Calculated properties

## iridarsenite (As2Ir)
rev-vdW-DF2 results
computed smallest direct band-gap energy E_g,dir: 0.90 eV

## half-Heusler NiSnZr
r²SCAN+rVV10 results
atomic volume: 19 Å^3/atom
measured: volume = 19.04 Å³/atom (diffraction)

## C2LaNi [Amm2]
BEEF-vdW results
P-wave velocity: 5.86 km/s
S-wave velocity V_S: 3.35 km/s
θ_Debye: 454 K
measured: Debye temperature = 445 K (orthorhombic Amm2, calorimetric, low-temperature specific heat)

## CoPS3 [C2/m]
r²SCAN0 results
computed smallest direct band-gap energy E_g,dir: 4.19 eV